Simulation summary

| formula | symmetry | functional | formation energy [eV per atom] | lab value |
|---|---|---|---|---|
| CuSe2Tl | I-42d | DFT-r2SCAN | -0.3 | formation enthalpy = -97.91 kJ/mol (298 K, EMF with Cu4RbCl3I2 solid electrolyte) |
| AlHYbZn | P4/nmm | DFT-r2SCAN | -0.5 | - |
| AlCdGa6 | Pm | r2SCAN+rVV10 | 0.1 | - |
| AsSr2Te4Tl | Cm | r2SCAN+rVV10 | -1.0 | - |
| As2Sn2Sr | P-3m1 | r2SCAN+rVV10 | -0.6 | - |
| zinc-blende BP | - | DFT-HSE06 | -0.5 | formation enthalpy = -29 kcal/mol, or -0.629 eV/atom (cubic, 295 K, from violet phosphorus) |
| CHf3N3Zr | Pm-3m | DFT-r2SCAN | -1.7 | - |
| BaP3 | P21/c | r2SCAN+rVV10 | -0.8 | - |